Simulation summary

PBE0@PBE run on ordered MgGe0.5Sn0.5O3 in R3, no. 146 finished: calculated band-gap energy = 5.75 eV
SevenNet-0 (machine-learned potential) run on La2Y2N3F3 in Pm, no. 6, +1.6% uniaxial strain along [001] finished: energy relative to the unstrained structure = 1.022 meV atom⁻¹, applied uniaxial stress (σ > 0 for tension) = 1.181 GPa
LDA run on TiSiO4 in I41md finished: calculated minimum direct energy gap = 1.398 eV
RPBE run on silicon carbide in P6_3/mmc, no. 194 (remark: doubtful: it includes the strain energy of another functional's geometry) finished: energy difference ΔE with respect to the wurtzite phase = 852.8 meV atom⁻¹
HSE03 run on SrCaTi2O6 in P4mm finished: calculated minimum direct energy gap = 3.732 eV
GGA-PBEsol run on LiDyPd4 in F-43m, no. 216, -0.75% biaxial strain in the (001) plane finished: D(E) averaged from about 0.2 eV below to about 0.2 eV above EF = 3.239 states/eV per atom, spin polarization P close to the Fermi level = -81.69 %, largest single-site spin moment (m_max) = 4.661 μB, energy relative to the unstrained structure = 0.639 meV atom⁻¹, mean in-plane stress (negative in compression) = -0.953 GPa
HSE06@PBE run on Ga3Al3P2As4 in P3m1, no. 156, +2.25% shear strain between [1-100] and [0001] finished: calculated minimum direct energy gap = 1.785 eV
PBE+D3(BJ) run on MoAsF in R3m, +1.5% uniaxial strain along [1-100] finished: lattice constant a = 3.063 Å, lattice parameter c = 17.95 Å, D_calc = 6.543 g/cm3, average nearest-neighbor distance ⟨dNN⟩ = 2.303 Å, d_min(As–first shell) = 2.531 Å, longest As–neighbour distance in the first coordination sphere = 2.543 Å
GGA-PBE run on ordered PbS0.25Se0.5Te0.25 in Cm, no. 8 (remark: doubtful: it includes the strain energy of another functional's geometry) finished: E_form = -0.49 eV atom⁻¹
LDA+U run on PbVO3 in P4mm, no. 99 finished: largest single-site spin moment (m_max) = 1.005 μB
GGA-PBE run on Cd2HgS2Se in Imm2, no. 44 (remark: doubtful: the gap is so narrow that the bands may be inverted) finished: CBM effective mass = 0.04 m₀
LDA run on TiTa3Co8 in P3m1, -1.5% uniaxial strain along [0001] finished: volume per atom = 11.7 Å³ per atom
LAK run on Pd3Fe in C2/m, no. 12 finished: D(E) averaged from about 0.2 eV below to about 0.2 eV above EF = 0.692 states/eV per atom, mean Fermi speed = 4.175 10⁵ m/s, spin polarization P close to the Fermi level = -68.20 %, largest single-site spin moment (m_max) = 3.427 μB [measured: Pd3Fe (Cu3Au (L1_2) type, ordered, Pm-3m): ordered moment = 3 μB (for Fe, extrapolated to 0 K, neutron diffraction and magnetization)]
r²SCAN run on WP in Fm-3m finished: volume per atom = 15.1 Å³ per atom [measured: WP (Pnma): volume = 14.39 Å³/atom (diffraction)]
PET-OMat-S (machine-learned potential) run on MnAu in Pm-3m, no. 221 (remark: not the ground state; without LO-TO splitting) finished: ω_max(Γ) = 158 1/cm
GGA-PBE run on B2 AlCo in Pm-3m, no. 221 finished: bulk modulus K = 180 GPa [measured: bulk modulus = 162 GPa (CsCl type)]